Computed values

formula	symmetry	system	theory	remark	cell volume per atom [Å³ per atom]	observed
VNb2TaO8	P2/m	under uniaxial strain of -2% in the [100] direction	MACE-MPA-0 (machine-learned potential)	-	12.1	-
Ta2TiC3	P-3m1	under biaxial strain of -2.25% in the (11-20) plane	DFT (r2SCAN)	-	10.5	-
LiSbS2	I41/amd	-	DFT (r2SCAN)	-	20.1	-
NbSiC2	P3m1	under uniaxial strain of -1.2% in the [0001] direction	PET-MAD-S 1.6 (machine-learned potential)	-	12.2	-
HfNb2MoSi4	Pmmm	10 GPa	PET-OMAD-S (machine-learned potential)	-	14.7	-
AuNiIn	P6_3/mmc	-	DFT (PBEsol)	-	15.7	-
WSeTe	R3m	-	PBE+D3(BJ)	-	22.0	-
In5GaSb6	C2/m	-	MACE-MPA-0 (machine-learned potential)	-	27.8	-
platinum (Pt)	Im-3m	-	SevenNet-l3i5 (machine-learned potential)	-	15.9	Pt (Fm-3m): volume 15.09 Å³/atom (diffraction)
ordered Mg0.2Zn0.8O	I-4m2	-	DFT (PBEsol)	-	11.8	-
delta-TiCu	-	-	PET-OMat-S (machine-learned potential)	doubtful: it relaxed to a cell whose proportions differ from the given one's by over 8%	14.4	volume 14.08 Å³/atom (diffraction)
MnSb2Se4	C2/m	collinear AFM, moments changing sign from one (001) plane to the next	rVV10	-	26.8	-